Simulation summary

formula & space group & case & theory & result & experiment \\
\hline
Cd2Zn2S3Te & R3m & - & SevenNet-l3i5 (machine-learned potential) & volume 25.2 Å³ per atom & - \\
Zr3TiS8 (zirconium titanium sulfide) & R-3m & pressurized to 2 GPa & HSE06+D3 & lattice constant a 7.140 Å; lattice constant c 17.36 Å; density 3.757 g/cm³; mean distance to the nearest neighbour 2.471 Å; shortest distance from Zr to its first shell of neighbours 2.526 Å; longest distance from Zr to its first shell of neighbours 2.539 Å & - \\
Au4TeSe5 & I4/m & using the Ag4TeSe5 cell parameters & r²SCAN & mean distance to the nearest neighbour 2.717 Å; mean distance from the Au site to its 6 nearest neighbours 2.776 Å & - \\
intermetallic HfPdNiAl & F-43m & - & SevenNet-0 (machine-learned potential) & energy relative to the P-3m1 structure 19.05 meV/atom & - \\
intermetallic PdAuCu2In8 & I4/mmm & - & MS-PBEl & volume 21.7 Å³ per atom & - \\
Ag3ClI2 & Imm2 & - & GGA-PBEsol & volume 30.6 Å³ per atom & - \\
Bi3Se2S2 & C2/m & - & PET-OMat-S (machine-learned potential) & shear modulus (Hill average) 6.04 GPa; Young's modulus (Hill average) 17.04 GPa; Poisson's ratio (Hill average) 0.411; longitudinal speed of sound in a polycrystal 2.483 km/s; transverse speed of sound in a polycrystal 0.965 km/s; elastic Debye temperature 103.6 K & - \\
Sr2Cu2MgO2Se2 & I4/mmm & at 8 GPa & r²SCAN & mean electron effective mass 0.25 electron masses & - \\
CrInTe4 (chromium indium telluride) & P2/m & under uniaxial strain of -3% in the [010] direction & M06-SX & net magnetic moment 0.00 μB per atom & - \\
C2N4O4Se3 & C2/c & using the C2N4O4S3 cell parameters & HSE06+D3(BJ) & theoretical smallest direct gap 1.770 eV & - \\
In5AlP5Sb & P3m1 & +1% uniaxial strain along [1-100] & r²SCAN & energy relative to the unstrained cell 0.513 meV/atom; uniaxial stress, positive in tension 0.772 GPa & - \\
Ti2Ta2N3 (titanium tantalum nitride) & I4/mmm & - & r²SCAN & formation energy -1.48 eV per atom & - \\
r-BN & R3m & at 3 GPa & r²SCAN+rVV10 & theoretical smallest direct gap 5.355 eV & BN (hexagonal (h-BN), P63/mmc): smallest direct gap 6.45 eV (film, doped, 300 K, photocurrent excitation spectroscopy) \\
intermetallic Mn2Fe2Co3 & Cm & - & MEAM (force field) & bulk modulus 173 GPa & - \\
intermetallic Pd9CuSn2 & P4/mmm & - & r²SCAN & volume 15.5 Å³ per atom & - \\
intermetallic Hf3RhMn2Al3 & P-62m & - & r²SCAN & transverse speed of sound in a polycrystal 2.191 km/s; elastic Debye temperature 285.9 K & - \\
intermetallic CoNi4 & I4/mmm & - & PBEsol+DMFT & largest lasting moment of a d shell in the paramagnet 1.088 μB; largest instantaneous moment of a d shell 1.702 μB; mass enhancement of the quasiparticles 2.335 & - \\
C5H4N2O2 & P21/m & at 3 GPa & HSE06+D3(BJ) & lowest optical phonon at the zone centre (negative if imaginary) 56.97 cm⁻¹ & - \\
La2CoAg & R3m & - & PET-OMat-S (machine-learned potential) & lowest optical phonon at the zone centre (negative if imaginary) 63.59 cm⁻¹ & - \\
intermetallic Mg2Pd5Ag3Au2 & Cm & pressurized to 7.5 GPa & TM & volume 15.1 Å³ per atom & - \\
GaAl4As4Sb & I-4m2 & - & r²SCAN & mean electron effective mass 0.16 electron masses & - \\
Ba2HfTaO6 (barium hafnium tantalum oxide) & P4/mmm & -1% (110) biaxial strain & GGA-PBEsol & density of states within about 0.2 eV of the Fermi level 0.223 states/eV per atom; energy relative to the unstrained cell 3.863 meV/atom; mean in-plane stress, positive in tension -4.252 GPa & - \\
zinc-blende MgS & - & - & DFT-LDA & formation energy -1.51 eV per atom & MgS (Fm-3m): formation enthalpy -1.793 eV/atom (298.15 K) \\
CdHg4Se5 (cadmium mercury selenide) & I-4 & - & PET-OMAD-S (machine-learned potential) & volume 28.7 Å³ per atom & - \\